Simulation summary

Compound	Symmetry	Functional	Remark	E$_f$ [eV atom⁻¹]	lab value
Al1 Co2 Rh1	No. 71	PBE	doubtful: it includes the strain energy of another functional's geometry	-0.3	-
Al1 Ga1 In1 N3	No. 8	PET-MAD-S 1.6 (machine-learned potential)	-	-0.8	-
Cd1 Hg1 Te3 Zn1	No. 156	RPBE+D3	doubtful: it includes the strain energy of another functional's geometry	-0.2	-
S1 Se1 Sn2	No. 25	LDA	-	-0.4	-
AgCu2Al	R3m	LDA	doubtful: it includes the strain energy of another functional's geometry	-0.1	-
C1 N1 Zr3	No. 161	LDA	-	-1.3	-
Co2 O4 Rh1	No. 8	PBE+U	-	-1.2	-
Li16 N8 O1 Ta2	No. 148	PBEsol	-	-1.1	-
Al2 As1 B4 N5	No. 8	PET-MAD-S 1.6 (machine-learned potential)	doubtful: it includes the strain energy of another functional's geometry	-0.7	-
Ge3 Pd5 Ru1	No. 38	r²SCAN+rVV10	doubtful: it includes the strain energy of another functional's geometry	-0.4	-
B2 Fe1 Ni1	No. 26	SevenNet-l3i5 (machine-learned potential)	-	-0.3	-
Cu1 Sb1 Se2	No. 11	PBE+D3(BJ)	-	-0.1	Cu1 Sb1 Se2 (Pnma): formation enthalpy -98.49 kJ/mol, or -0.2552 eV/atom (powder, 298 K, EMF)
GeSb2S4	R-3m	LDA	doubtful: it includes the strain energy of another functional's geometry	-0.2	-
C10 Hf1 Si8 V1	No. 8	PET-OMat-S (machine-learned potential)	-	-0.1	-
Nb1 Ru2 Ta1	No. 123	PBE	-	-0.3	-
Rh2Cu3Al3	P-6m2	PBEsol	doubtful: it includes the strain energy of another functional's geometry	-0.3	-
Ge1 Pt1 Ru1 Si1	No. 31	PBEsol	-	-0.6	-
Hg1 Se4 Zn3	No. 8	LDA	doubtful: it includes the strain energy of another functional's geometry	-0.5	-
Hf1 O6 Sr2 Ti1	No. 38	rSCAN	doubtful: it includes the strain energy of another functional's geometry	-3.6	-
CaPb5SnGeO2	Amm2	optB88-vdW	-	-0.7	-
Mg6Ho14Rh3Co	Cm	PBE	-	-0.3	-
Se8 W1 Zr1	No. 89	PET-OMat-S (machine-learned potential)	-	-0.5	-
Ge1 Ir1 Ni1	No. 194	rev-vdW-DF2	doubtful: it includes the strain energy of another functional's geometry	-0.1	-
orthorhombic perovskite MgTiO$_3$	-	LDA	doubtful: it includes the strain energy of another functional's geometry	-3.2	MgTiO3 (R-3): formation enthalpy -1576.2 kJ/mol